First-principles data

Task: estimate the r2SCAN+D3(BJ) result for face-centered cubic Ir (-0.75% strain applied along the [111] axis).
Answer: volume 14.0 Å³ per atom
In experiments on unstrained Ir (Fm-3m), the volume is 14.15 Å³/atom (diffraction).

Q: What does r2SCAN+rVV10 give for MgAg2Al2 (#12) (at a pressure of 1.5 GPa)?
A: The density of states within about 0.2 eV of the Fermi level is 0.239 states/eV per atom.

Q: What does PET-MAD-S 1.6 (machine-learned potential) give for Y2Zr2Zn3Cd (#107)?
A: The formation energy is -0.28 eV per atom.

Task: estimate the r²SCAN result for HgMg4STe4 (#160).
Answer: density 4.394 g/cm³, mean distance to the nearest neighbour 2.696 Å, lattice constant a 4.479 Å, lattice constant c 54.83 Å and mean distance from the Mg site to its first shell of neighbours 2.721 Å

Q: What does r2SCAN0+SOC give for Al5NPAs3 (#8)?
A: The volume is 19.0 Å³ per atom.

Task: estimate the PBEsol result for B7AlN4P4 (#156).
Answer: volume 9.3 Å³ per atom

Task: estimate the PET-OMAD-S (machine-learned potential) result for CaZn3O4 (Pm-3m) (remark: doubtful: the cell and its end members may not have kept one structure).
Answer: energy of mixing from CaO and ZnO in the Fm-3m structure 77.88 meV/atom

Q: What does PET-OMat-S (machine-learned potential) give for Ru7Cu (Fm-3m)?
A: The shear modulus (Hill average) is 141.2 GPa, the Young's modulus (Hill average) is 360.6 GPa, the elastic constant C11 is 407.3 GPa, the elastic constant C12 is 201.1 GPa, the elastic constant C44 is 174.2 GPa and the Poisson's ratio (Hill average) is 0.277.

Task: estimate the mBEEF result for Ru3Pt2Ni (#123) ((100) plane strained biaxially by -0.75%).
Answer: density of states within about 0.2 eV of the Fermi level 1.083 states/eV per atom, energy relative to the unstrained cell 3.014 meV/atom and mean in-plane stress, positive in tension -4.116 GPa

Q: What does OFR2 give for LaNiAs (#194)?
A: The volume is 20.0 Å³ per atom.

Q: What does MACE-MPA-0 (machine-learned potential) give for NbSi4C2Ge3 (#44)?
A: The bulk modulus is 90 GPa.

Q: What does LDA give for RbAg3Te2 (P-3m1)?
A: The lowest optical phonon at the zone centre (negative if imaginary) is 39.39 cm⁻¹, the mean electronic relative permittivity is 6.806, the long-wavelength refractive index (mean over directions) is 2.609 and the birefringence (extraordinary less ordinary index) is -0.195.

Task: estimate the PBEsol result for WMo2 (#67).
Answer: density of states within about 0.2 eV of the Fermi level 0.584 states/eV per atom, Drude plasma energy (mean over directions) 7.898 eV and resistivity times mean free path, ρλ (mean over directions) 7.001 10⁻¹⁶ Ω m²

Task: estimate the LDA result for Ti4NbVSi4 (#83) (remark: doubtful: it includes the strain energy of another functional's geometry).
Answer: energy of mixing from Ti2NbSi2 and Ti2VSi2 in the P4/mbm structure 7.309 meV/atom

Q: What does r²SCAN give for CdZn4S4Te (#160)?
A: The formation energy is -0.82 eV per atom.

Task: estimate the HSE06 result for Ba2CoAgC (P4/mmm) (at 1.5 GPa).
Answer: density of states within about 0.2 eV of the Fermi level 0.472 states/eV per atom

Q: What does LDA give for SrSnSe2 (#8)?
A: The hole mass (harmonic mean over directions) is 0.184 m_e.

Task: estimate the PET-OMAD-S (machine-learned potential) result for Cd5SSe4 (R3m).
Answer: formation energy -0.57 eV per atom

Task: estimate the r²SCAN result for Sr2AuP (#166).
Answer: hole mass (harmonic mean over directions) 0.722 m_e

Q: What does OFR2 give for SrCa2Zn (#123)?
A: The volume is 34.7 Å³ per atom.

Task: estimate the HSE06 result for Zr2Al (#140) (+1.5% strain applied along the [100] axis) (remark: without LO-TO splitting).
Answer: highest zone-center phonon 370 cm⁻¹

Task: estimate the r²SCAN result for Heusler MnFe2Si (strained +1.2% in shear between [110] and [001]).
Answer: lowest optical phonon at the zone centre (negative if imaginary) 257.9 cm⁻¹

Task: estimate the r2SCAN+SOC result for MgO (#186).
Answer: volume 11.9 Å³ per atom
When MgO (Fm-3m) is measured, the volume is 9.28 Å³/atom (77 K, diffraction).

Task: estimate the PBEsol result for Ba2SeTe (#166).
Answer: volume 38.3 Å³ per atom

Q: What does r²SCAN give for Ag2GaAl2 (#10)?
A: The density is 6.295 g/cm³, the mean distance to the nearest neighbour is 2.698 Å, the lattice constant a is 4.440 Å, the lattice constant b is 2.826 Å, the lattice constant c is 7.176 Å and the β of the conventional cell is 96.07 °.

Task: estimate the PBEsol result for CuPbAsO4 (#2) ((001) plane strained biaxially by +0.75%) (remark: doubtful: a label or description may not fit the structure that was computed).
Answer: energy relative to the unstrained cell 0.327 meV/atom and mean in-plane stress, positive in tension 0.533 GPa

Task: estimate the PBEsol result for KSe4S4 (#82) (remark: doubtful: it relaxed to a cell whose proportions differ from the given one's by over 8%).
Answer: density of states within about 0.4 eV of the Fermi level 0.437 states/eV per atom, highest zone-centre vibration of the computed cell 461.4 cm⁻¹ and energy of mixing from KS8 and KSe8 in the I-4m2 structure 23.91 meV/atom

Task: estimate the SevenNet-0 (machine-learned potential) result for MgPbCdSnTe4 (P2/m).
Answer: volume 30.8 Å³ per atom

Task: estimate the r²SCAN result for NbRuP (#216) (remark: without LO-TO splitting).
Answer: highest zone-center phonon 280 cm⁻¹

Q: What does r2SCAN+D3(BJ) give for 1T-PtSe2 (P-3m1)?
A: The volume is 21.0 Å³ per atom.
Experimentally, PtSe2 (P-3m1) has a volume of 20.18 Å³/atom (diffraction).

Task: estimate the OFR2 result for SrHN (#107).
Answer: hole mass (harmonic mean over directions) 0.848 m_e

Q: What does BLYP give for BaTa2O6 (#162) ((0001) plane strained biaxially by +1.6%)?
A: The energy relative to the unstrained cell is 6.140 meV/atom and the mean in-plane stress, positive in tension is 4.117 GPa.